orthorhombic HoAlO3
functional: r2SCANh
formation energy: -3.7 eV/atom

NbSe2Br2 (space group P-1)
functional: r2SCAN+rVV10
formation energy: -0.9 eV/atom

LiBC (space group P63/mmc)
functional: r2SCAN+rVV10
formation energy: -0.5 eV/atom

Ca10Bi4O3 (space group I4/mmm, no. 139)
functional: r2SCAN+rVV10
formation energy: -1.8 eV/atom

MgSb2Te4 (space group R-3m, no. 166)
functional: r²SCAN
formation energy: -0.4 eV/atom

MnP-type IrSi
functional: r²SCAN
formation energy: -0.7 eV/atom
measured: formation enthalpy -0.69383 eV/atom

spinel MnCr2S4
functional: r²SCAN
formation energy: -1.1 eV/atom

antiperovskite La3InC
functional: r²SCAN
formation energy: -0.5 eV/atom

Al2O3 (space group Pna21)
functional: r²SCAN
formation energy: -3.3 eV/atom
measured: formation enthalpy -1662 kJ/mol (κ, 298.15 K)

Pb3Bi (space group Pm-3m)
functional: r2SCAN+rVV10
formation energy: 0.0 eV/atom

NiWO4 (space group P2/c, no. 13)
functional: r2SCANh
formation energy: -2.1 eV/atom
measured: formation enthalpy -1127 kJ/mol

BaZr4Te8 (space group R-3m, no. 166)
functional: r2SCAN+rVV10
formation energy: -1.2 eV/atom

Hf2CBi (space group R-3m, no. 166)
functional: r²SCAN
formation energy: -0.6 eV/atom

Co3AuSb12 (space group R-3, no. 148)
functional: r2SCAN+rVV10
formation energy: -0.1 eV/atom

Ge2Te3 (space group P-31m, no. 162)
functional: r²SCAN
formation energy: 0.0 eV/atom

Zr3GeO8 (space group I-42m, no. 121)
functional: PBE0
formation energy: -3.1 eV/atom